Simulation summary

1. wurtzite InSb in P63mc: PBE (remark: doubtful: it includes the strain energy of another functional's geometry) formation enthalpy -0.10 eV/atom [observed: InSb (F-43m): formation enthalpy -30.5 kJ/mol]
2. monoclinic Ta3S4 in No. 12: PBE formation enthalpy -0.94 eV/atom
3. monoclinic TiHfS4 in No. 7: PET-MAD-S 1.6 (machine-learned potential) formation enthalpy -1.50 eV/atom
4. cubic ZrOS in No. 198: PBE formation enthalpy -2.52 eV/atom
5. Ga10AlInP10As2 in P1: PBE+D3 (remark: doubtful: it includes the strain energy of another functional's geometry) formation enthalpy -0.31 eV/atom
6. Pb2PF in R-3m: PBE formation enthalpy -0.82 eV/atom
7. orthorhombic Sb2AsClBr2 in No. 31: MACE-MPA-0+D3(BJ) (machine-learned potential) (remark: doubtful: the cell's symmetry or starting geometry may have kept it from a lower structure) formation enthalpy -0.50 eV/atom
8. 1T-HfSe2 in No. 164, sheet, layer count 1: LDA (remark: doubtful: it includes the strain energy of another functional's geometry) formation enthalpy -1.28 eV/atom
9. orthorhombic Nb8C5N in No. 65: PET-OMAD-S (machine-learned potential) formation enthalpy -0.73 eV/atom
10. CdSnSiGeO7 in P1: r2SCAN formation enthalpy -2.10 eV/atom
11. monoclinic Mo2AsP3 in No. 8: PET-MAD-S 1.6 (machine-learned potential) formation enthalpy -0.45 eV/atom
12. tetragonal In6La in No. 125: PET-OMat-S (machine-learned potential) formation enthalpy -0.25 eV/atom
13. monoclinic Ga2In2Se3Te in No. 6: PBE+D3(BJ) formation enthalpy -0.44 eV/atom
14. monoclinic MgSiO3 in No. 12: LDA formation enthalpy -3.11 eV/atom [observed: MgSiO3 (enstatite (α1), Pbca): formation enthalpy -1550 kJ/mol (298 K)]
15. orthorhombic WTa2Si6 in No. 21: PBE (remark: doubtful: it includes the strain energy of another functional's geometry) formation enthalpy -0.40 eV/atom
16. TaS2 in R-3m, sheet, 1 layer: SevenNet-l3i5 (machine-learned potential) (remark: doubtful: it includes the strain energy of another functional's geometry) formation enthalpy -1.03 eV/atom